Calculated properties

Q: What does DFT-LDA give for the (010) surface of Ir5CoAl6 [Cmmm, no. 65] (12.7 Å film) (remark: doubtful: it includes the strain energy of another functional's geometry)?
A: The surface energy is 2.39 J/m².

Task: estimate the DFT (PBEsol) result for an isolated sheet of Bi3SbAs2Se3Te6 (remark: doubtful).
Answer: ionization potential 5.40 eV

Q: What does DFT (PBE) give for Pd2Te2SeS [Pm, no. 6]?
A: The density of states within about 0.4 eV of the Fermi level is 0.431 states/eV per atom.

Q: What does DFT (PBEsol) give for InGaAlAs3 [P3m1, no. 156] (remark: doubtful: it includes the strain energy of another functional's geometry)?
A: The energy of formation is -0.29 eV per atom.

Task: estimate the r2SCAN meta-GGA result for the (010) surface of LaAsTe [Pnma] (8.3 Å film).
Answer: mean distance to the nearest neighbour 2.799 Å, distance between the film's outermost nuclei 6.554 Å and shortest distance between two atoms 2.424 Å

Q: What does DFT (PBEsol) give for CoAl7 [C2/m, no. 12] (remark: without LO-TO splitting)?
A: The top optical phonon is 417 cm⁻¹.

Task: estimate the r2SCAN meta-GGA result for NbWMo2S8 [P1, no. 1] (remark: doubtful).
Answer: density of states within about 0.4 eV of the Fermi level 0.230 states/eV per atom

Q: What does r2SCAN+rVV10 give for the (100) surface of ZrTiO4 [Pmma, no. 51] (7.8 Å film)?
A: The ionization potential is 6.95 eV.

Q: What does PBEsol+SOC give for Zn substituting for Pt (site 2 of 2) in Pt2GeSi [P21/m] (25% Zn)?
A: The density of states within about 0.4 eV of the Fermi level is 0.286 states/eV per atom.

Q: What does SevenNet-l3i5 (machine-learned potential) give for the neutral N vacancy (V(N)) (next to 3 Ga and 1 In) in GaInN2 [P3m1, no. 156] (36-atom cell, from the pure elements)?
A: The defect formation energy is 2.93 eV.

Q: What does revPBE give for In replacing Cd (In(Cd)) (site 6 of 6) in Cd6S3SeTe2 [P3m1, no. 156] (1 in 18) (remark: doubtful)?
A: The net spin moment of the cell is 0.438 μB and the largest spin moment on one atom is 0.081 μB.

Task: estimate the GLLB-SC result for a sheet of orthorhombic GeS [Pnma] (2 layers).
Answer: theoretical smallest direct gap 2.551 eV
Experiment gives bulk GeS (Pnma) a smallest direct gap of 1.6 eV (single crystal, room-temperature absorption).

Q: What does DFT-LDA give for the (110) surface of ZrGeTe4 [Cmc2_1, no. 36] (7.7 Å film)?
A: The ionization potential is 4.96 eV.

Task: estimate the GFN1-xTB (tight binding) result for PbGe9 [Cm, no. 8].
Answer: density of states within about 0.4 eV of the Fermi level 0.107 states/eV per atom

Q: What does DFT (PBEsol) give for MnFe2Ni3 [Pmmm]?
A: The density of states within about 0.2 eV of the Fermi level is 1.082 states/eV per atom, the spin polarisation near the Fermi level is 27.59 % and the largest spin moment on one atom is 2.432 μB.

Task: estimate the PBE+D3 result for Cu2SeBr [R3m, no. 160].
Answer: energy of formation -0.23 eV per atom

Task: estimate the PET-OMAD-S (machine-learned potential) result for B20 ReSi.
Answer: energy of formation -0.35 eV per atom
In the lab, it shows a formation enthalpy of -52.7 kJ/mol (cubic, 298 K, uncertainty 20.9 kJ/mol).

Q: What does r2SCAN+D4 give for an isolated sheet of Sb2Te3 [R-3m, no. 166] (2 layers)?
A: The theoretical smallest direct gap is 0.521 eV.

Q: What does WC give for the (100) surface of In3AsSb2 [I-4m2] (9.0 Å film)?
A: The electron affinity is 3.93 eV.

Task: estimate the MACE-MPA-0 (machine-learned potential) result for the (11-20) surface of CoCuSbAs [P3m1, no. 156] (5.7 Å film).
Answer: surface energy 0.79 J/m²

Q: What does DFT (PBE) give for the (11-20) surface of Cd5S4Se [R3m, no. 160] (4.2 Å film)?
A: The surface energy is 0.26 J/m².

Task: estimate the DFT-LDA result for the (001) surface of Ti4NbN5 [Immm, no. 71] (7.5 Å film).
Answer: density of states within about 0.2 eV of the Fermi level 0.570 states/eV per atom

Task: estimate the HSE06@PBE result for the (110) surface of rutile GeO2 (15.7 Å film).
Answer: ionization potential 9.17 eV

Task: estimate the DFT (PBE) result for a neutral Mg-on-Si antisite defect (Mg(Si)) (site 2 of 2) in Mg4SnSi3N8 [C2, no. 5] (32-atom cell).
Answer: mean outward shift of the defect site's first shell of neighbours 0.275 Å and largest shift of a host atom 0.313 Å